Computed values

crystal  symmetry  system  method  remark  result  measured
AlBAs2  P-4m2  -  PET-OMAD-S (machine-learned potential)  -  second-order elastic constant C44 63.11 GPa; VRH Poisson's ratio 0.259; Vickers hardness H_V from an empirical formula 7.877 GPa; polycrystalline longitudinal elastic wave velocity v_l 6.096 km s⁻¹; polycrystalline transverse sound velocity 3.476 km s⁻¹; elastic-constant Debye temperature T_D 438.5 K  -
B2 RhY  Pm-3m  -  PBEsol  -  second-order elastic constant C44 40.84 GPa; VRH Poisson's ratio 0.359; polycrystalline longitudinal elastic wave velocity v_l 4.570 km s⁻¹; polycrystalline transverse sound velocity 2.146 km s⁻¹; elastic-constant Debye temperature T_D 267.9 K  -
In2GaP2As  I-4m2  -  PET-OMAD-S (machine-learned potential)  -  second-order elastic constant C44 40.09 GPa; VRH Poisson's ratio 0.293; Vickers hardness H_V from an empirical formula 4.685 GPa; polycrystalline longitudinal elastic wave velocity v_l 4.629 km s⁻¹; polycrystalline transverse sound velocity 2.506 km s⁻¹; elastic-constant Debye temperature T_D 286.9 K  -
wolfram (W)  Im-3m  -  PBEsol  -  second-order elastic constant C44 151.6 GPa; VRH Poisson's ratio 0.291; polycrystalline longitudinal elastic wave velocity v_l 5.253 km s⁻¹; polycrystalline transverse sound velocity 2.850 km s⁻¹; elastic-constant Debye temperature T_D 377.9 K  C44 160.72 GPa (bcc, single crystal, 300 K, adiabatic), Poisson's ratio 0.278, longitudinal speed of sound 5.41 km/s (bulk (plate) velocity, drawn), transverse speed of sound 2887 m/s (293 K, annealed), Debye temperature 383 K (A2)
MgZn2Se3  I-4m2  -  PET-OMat-S (machine-learned potential)  -  second-order elastic constant C44 29.88 GPa; VRH Poisson's ratio 0.307; polycrystalline longitudinal elastic wave velocity v_l 4.322 km s⁻¹; polycrystalline transverse sound velocity 2.279 km s⁻¹; elastic-constant Debye temperature T_D 260.4 K  -
B1 zirconium(III) nitride  -  at 2.5 GPa  PBEsol  -  second-order elastic constant C44 121.2 GPa; VRH Poisson's ratio 0.259; polycrystalline longitudinal elastic wave velocity v_l 8.152 km s⁻¹; polycrystalline transverse sound velocity 4.650 km s⁻¹; elastic-constant Debye temperature T_D 677.7 K  ZrN (B1, Fm-3m) at ambient pressure: Debye temperature 515 K (calorimetric, computed per mole of metal atoms, not per mole of all atoms, low-temperature specific heat); ZrN (Fm-3m) at ambient pressure: C44 138 GPa (295 K, neutron scattering), Poisson's ratio 0.25
In2NP  P3m1  -  PET-OMAD-S (machine-learned potential)  -  second-order elastic constant C44 27.55 GPa; VRH Poisson's ratio 0.317; Vickers hardness H_V from an empirical formula 5.368 GPa; polycrystalline longitudinal elastic wave velocity v_l 4.844 km s⁻¹; polycrystalline transverse sound velocity 2.509 km s⁻¹; elastic-constant Debye temperature T_D 307.1 K  -
zinc-blende ZnS  -  at 10 GPa  PBEsol  -  second-order elastic constant C44 46.57 GPa; VRH Poisson's ratio 0.381; polycrystalline longitudinal elastic wave velocity v_l 5.934 km s⁻¹; polycrystalline transverse sound velocity 2.606 km s⁻¹; elastic-constant Debye temperature T_D 338.4 K  ZnS (F-43m): C44 46.1 GPa (at room temperature, on a single crystal); ZnS (F-43m) at ambient pressure: transverse speed of sound 2.78 km/s (from the shear modulus and density); ZnS (cubic, F-43m) at ambient pressure: Poisson's ratio 0.31 (polycrystal, 293 K); ZnS (sphalerite, F-43m) at ambient pressure: longitudinal speed of sound 5.38 km/s (isotropic polycrystal average); ZnS (zincblende, F-43m) at ambient pressure: Debye temperature 315 K
LuNi2Ga2  I4/mmm  -  PET-OMat-S (machine-learned potential)  -  second-order elastic constant C44 46.79 GPa; VRH Poisson's ratio 0.388  -
Al2PAs  R-3m  -  MACE-MPA-0 (machine-learned potential)  -  second-order elastic constant C44 49.10 GPa; VRH Poisson's ratio 0.300; polycrystalline longitudinal elastic wave velocity v_l 6.258 km s⁻¹; polycrystalline transverse sound velocity 3.347 km s⁻¹; elastic-constant Debye temperature T_D 431.1 K  -
ZrWAl6  P4/mmm  -  SevenNet-l3i5 (machine-learned potential)  -  second-order elastic constant C44 62.15 GPa; VRH Poisson's ratio 0.347; polycrystalline longitudinal elastic wave velocity v_l 5.767 km s⁻¹; polycrystalline transverse sound velocity 2.789 km s⁻¹; elastic-constant Debye temperature T_D 369.1 K  -
NiH  Fm-3m  -  PBEsol  -  second-order elastic constant C44 83.22 GPa; VRH Poisson's ratio 0.346; polycrystalline longitudinal elastic wave velocity v_l 6.372 km s⁻¹; polycrystalline transverse sound velocity 3.091 km s⁻¹; elastic-constant Debye temperature T_D 563.4 K  Debye temperature 366 K
chalcopyrite copper aluminium disulphide  -  -  PBEsol  -  second-order elastic constant C44 49.57 GPa; VRH Poisson's ratio 0.325; polycrystalline longitudinal elastic wave velocity v_l 6.248 km s⁻¹; polycrystalline transverse sound velocity 3.180 km s⁻¹; elastic-constant Debye temperature T_D 404.3 K  -
PbSnSe2  R-3m  -  PET-OMAD-S (machine-learned potential)  -  second-order elastic constant C44 41.95 GPa; VRH Poisson's ratio 0.293; polycrystalline longitudinal elastic wave velocity v_l 3.220 km s⁻¹; polycrystalline transverse sound velocity 1.741 km s⁻¹; elastic-constant Debye temperature T_D 191.9 K  -
LiRhGa2  Fm-3m  -  PBEsol  -  second-order elastic constant C44 86.68 GPa; VRH Poisson's ratio 0.346  -
NbVC  P3m1  -  PBEsol  -  second-order elastic constant C44 19.33 GPa; Drude ħω_p (rms average over x, y and z) 2.708 eV; ab-plane unscreened plasma frequency 2.682 eV; direction-averaged ρλ 19.97 10⁻¹⁶ Ω m²; in-plane ρ_0 × λ (⊥ c) 19.94 10⁻¹⁶ Ω m²; ρλ along the c-axis 20.03 10⁻¹⁶ Ω m²  -
Ga2AlP2As  P3m1  -  GFN1-xTB (tight binding)  -  second-order elastic constant C44 27.46 GPa; VRH Poisson's ratio 0.274; Vickers hardness H_V from an empirical formula 4.848 GPa; polycrystalline longitudinal elastic wave velocity v_l 5.237 km s⁻¹; polycrystalline transverse sound velocity 2.923 km s⁻¹; elastic-constant Debye temperature T_D 344.0 K  -
TiRuAgCu  I-4m2  -  PET-MAD-S 1.6 (machine-learned potential)  -  second-order elastic constant C44 87.05 GPa; VRH Poisson's ratio 0.372  -
YZnPb  F-43m  -  PBEsol  -  second-order elastic constant C44 11.77 GPa; VRH Poisson's ratio 0.370; polycrystalline longitudinal elastic wave velocity v_l 3.116 km s⁻¹; polycrystalline transverse sound velocity 1.414 km s⁻¹; elastic-constant Debye temperature T_D 163.5 K  -
MgGeN2  P3m1  +3% biaxial strain in the (0001) plane  PBEsol  -  second-order elastic constant C44 60.85 GPa; strain energy per atom 19.04 meV per atom; direction-averaged in-plane stress σ_ip (positive for tension) 8.202 GPa; VRH Poisson's ratio 0.253; polycrystalline longitudinal elastic wave velocity v_l 6.967 km s⁻¹; polycrystalline transverse sound velocity 4.004 km s⁻¹  -
BaPd2P2  I4/mmm  -  PET-OMAD-S (machine-learned potential)  -  second-order elastic constant C44 59.76 GPa; VRH Poisson's ratio 0.315; polycrystalline longitudinal elastic wave velocity v_l 4.688 km s⁻¹; polycrystalline transverse sound velocity 2.435 km s⁻¹; elastic-constant Debye temperature T_D 307.5 K  -
TiAgMoAl5  P4/mmm  -  PET-OMat-S (machine-learned potential)  -  second-order elastic constant C44 80.01 GPa; VRH Poisson's ratio 0.268; polycrystalline longitudinal elastic wave velocity v_l 6.354 km s⁻¹; polycrystalline transverse sound velocity 3.575 km s⁻¹; elastic-constant Debye temperature T_D 472.2 K  -
TaMo2  I4/mmm  -  PET-OMAD-S (machine-learned potential)  -  second-order elastic constant C44 71.99 GPa; VRH Poisson's ratio 0.341; polycrystalline longitudinal elastic wave velocity v_l 5.183 km s⁻¹; polycrystalline transverse sound velocity 2.548 km s⁻¹; elastic-constant Debye temperature T_D 337.9 K  -
Ti2PtAl  I4/mmm  -  EAM (force field)  doubtful: it relaxed to a cell whose proportions differ from the given one's by over 8%  second-order elastic constant C44 47.19 GPa; VRH Poisson's ratio 0.385; polycrystalline longitudinal elastic wave velocity v_l 4.524 km s⁻¹; polycrystalline transverse sound velocity 1.958 km s⁻¹; elastic-constant Debye temperature T_D 258.6 K  -
LiMgRhSn  F-43m  -  LDA  -  second-order elastic constant C44 77.90 GPa; VRH Poisson's ratio 0.299; polycrystalline longitudinal elastic wave velocity v_l 5.025 km s⁻¹; polycrystalline transverse sound velocity 2.693 km s⁻¹; elastic-constant Debye temperature T_D 359.0 K  -
OsO2  P42/mnm  -  PET-OMAD-S (machine-learned potential)  -  second-order elastic constant C44 90.43 GPa; VRH Poisson's ratio 0.369  -
NiAg2Al  F-43m  -  r²SCAN  -  second-order elastic constant C44 44.66 GPa; VRH Poisson's ratio 0.450  -
HfSiC2  P-4m2  -  PET-MAD-S 1.6 (machine-learned potential)  -  second-order elastic constant C44 63.42 GPa; VRH Poisson's ratio 0.338; polycrystalline longitudinal elastic wave velocity v_l 5.826 km s⁻¹; polycrystalline transverse sound velocity 2.882 km s⁻¹; elastic-constant Debye temperature T_D 411.2 K  -
NbMoCN  P3m1  -  SevenNet-0 (machine-learned potential)  -  second-order elastic constant C44 94.74 GPa; VRH Poisson's ratio 0.354; polycrystalline longitudinal elastic wave velocity v_l 7.657 km s⁻¹; polycrystalline transverse sound velocity 3.639 km s⁻¹; elastic-constant Debye temperature T_D 550.2 K  -
Ga2AlP2Sb  I-4m2  -  PET-OMAD-S (machine-learned potential)  -  second-order elastic constant C44 46.26 GPa; VRH Poisson's ratio 0.276; Vickers hardness H_V from an empirical formula 5.377 GPa; polycrystalline longitudinal elastic wave velocity v_l 5.200 km s⁻¹; polycrystalline transverse sound velocity 2.891 km s⁻¹; elastic-constant Debye temperature T_D 338.3 K  -
B2 nickel monoaluminide  -  -  PBE  -  second-order elastic constant C44 117.2 GPa; VRH Poisson's ratio 0.304; polycrystalline longitudinal elastic wave velocity v_l 6.588 km s⁻¹; polycrystalline transverse sound velocity 3.496 km s⁻¹; elastic-constant Debye temperature T_D 506.5 K  C44 112.1 GPa (single crystal), Poisson's ratio 0.31 (single crystal, aggregate average of measured single-crystal constants)
TaWMo2  Fm-3m  -  PBEsol  -  second-order elastic constant C44 105.5 GPa; Drude ħω_p (rms average over x, y and z) 7.613 eV; direction-averaged ρλ 7.322 10⁻¹⁶ Ω m²; VRH Poisson's ratio 0.304; polycrystalline longitudinal elastic wave velocity v_l 5.505 km s⁻¹; polycrystalline transverse sound velocity 2.920 km s⁻¹  -